DFT-r2SCAN predicts that Ga2 La1 Rh2 (space group No. 129) has a volume of 19 Å³ per atom.

DFT-r2SCAN predicts that Ga1 La1 O6 Te1 (space group No. 33) has a volume of 12 Å³ per atom.

r2SCAN+U+rVV10 predicts that O2 Sn1 (space group No. 162) has a volume of 12 Å³ per atom. Experiment gives O2 Sn1 (P42/mnm) a volume of 11.92 Å³/atom (diffraction).

DFT-HSE06 gives Cs1 S4 Ta1 (space group No. 9) a volume of 31 Å³ per atom.

DFT-r2SCAN predicts that Te2 Tl1 (space group No. 166) has a volume of 36 Å³ per atom.

DFT-r2SCAN gives Sc2ZrO5 (space group Cmc21) a volume of 14 Å³ per atom.

DFT-r2SCAN predicts that Mg4 O5 V1 (space group No. 139) has a volume of 9 Å³ per atom.

r2SCAN+U predicts that Cd3 Mn5 O8 (space group No. 217) has a volume of 14 Å³ per atom.

r2SCAN+rVV10 gives Pb5Ti6SnO18 (space group Pmm2) a volume of 13 Å³ per atom.

DFT-r2SCAN predicts that B22 C4 Si3 (space group No. 8) has a volume of 8 Å³ per atom.

r2SCAN+rVV10 gives Bi1 Ir1 O6 Sc1 (space group No. 163) a volume of 13 Å³ per atom.

HSEsol gives Cs2AgInCl6 double perovskite (space group No. 225) a volume of 28 Å³ per atom. In the lab, it shows a volume of 28.68 Å³/atom (213 K, diffraction).

DFT-r2SCAN predicts that Hf1 Mg1 N3 V1 (space group No. 12) has a volume of 10 Å³ per atom.

DFT-r2SCAN predicts that Ru3Ge (space group Pnma) has a volume of 14 Å³ per atom.

r2SCAN+rVV10 gives La2 S5 (space group No. 71) a volume of 28 Å³ per atom.

r2SCAN+rVV10 predicts that Ga2 Ni3 Sb4 (space group No. 12) has a volume of 19 Å³ per atom.

r2SCAN+U+rVV10 gives Co2 O5 Sb2 (space group No. 12) a volume of 14 Å³ per atom.

DFT-PBEsol gives Bi3 Ir4 O14 Zr1 (space group No. 166) a volume of 12 Å³ per atom.

r2SCAN+rVV10 predicts that Al2 Mo1 Te4 (space group No. 12) has a volume of 33 Å³ per atom.

DFT-r2SCAN predicts that Fe1 Te2 (space group No. 12) has a volume of 26 Å³ per atom. In experiments on Fe1 Te2 (Pnnm), the volume is 21.44 Å³/atom (diffraction).

r2SCAN+rVV10 gives Cs4Rb4AuTl6In5 (space group R-3) a volume of 41 Å³ per atom.

r2SCAN+rVV10 predicts that As4 Mg1 Si1 Sn1 Zn1 (space group No. 82) has a volume of 24 Å³ per atom.

r2SCAN+rVV10 gives As1 P1 Zr1 (space group No. 129) a volume of 18 Å³ per atom.

r2SCAN+rVV10 gives Ga2 Pt1 S6 Si1 (space group No. 31) a volume of 22 Å³ per atom.